Calculated properties

In experiments on unstrained IrO2 (P42/mnm), the resistivity is 50 μΩ cm (300 K).
Q: What does DFT-PBEsol give for IrO2 (space group P42/mnm) (+2% uniaxial strain along [110])?
A: The intrinsic resistivity at 300 K is 9 uOhm cm.

As measured, MgTiO3 (R-3) has a band gap of 3.7 eV (298 K).
Task: estimate the r2SCAN0+SOC result for orthorhombic perovskite magnesium titanate.
Answer: calculated band-gap energy 5.1 eV

Q: What does PET-OMAD-S (machine-learned potential) give for AlCuHg2S3Se (space group Cm, No. 8)?
A: The heat of formation is -0.5 eV/atom.

Task: estimate the DFT-HSE06 result for TiTa2Nb3 (space group P4/mmm) (-1.5% uniaxial strain along [110]).
Answer: calculated band-gap energy 0.0 eV

Measurements on ZrO2 (P21/c) find a volume of 11.74 Å³/atom (diffraction).
Q: What does MS-PBEl give for rutile-type ZrO2 (space group P42/mnm)?
A: The mean atomic volume is 13 Å3/atom.

Measurements on unstrained EuC2 (C2/c) find a saturation moment per atom of 2.233 μB (ceramic, 2.5 K, vibrating sample magnetometry up to 14 T).
Q: What does DFT-PBEsol give for EuC2 (europium dicarbide) (space group I4/mmm, No. 139) (under biaxial strain of +1% in the (001) plane)?
A: The net magnetization is 2.2 μ_B/atom.

Q: What does DFT-HSE06 give for BCaN2Na (space group I-4m2, No. 119)?
A: The heat of formation is -0.9 eV/atom.

Task: estimate the DFT-HSE06 result for MgTa3 (space group P4/mmm, No. 123) (at the lattice parameters of Ta3In).
Answer: lowest zone-center optical phonon frequency (negative if imaginary) 100.2 cm^-1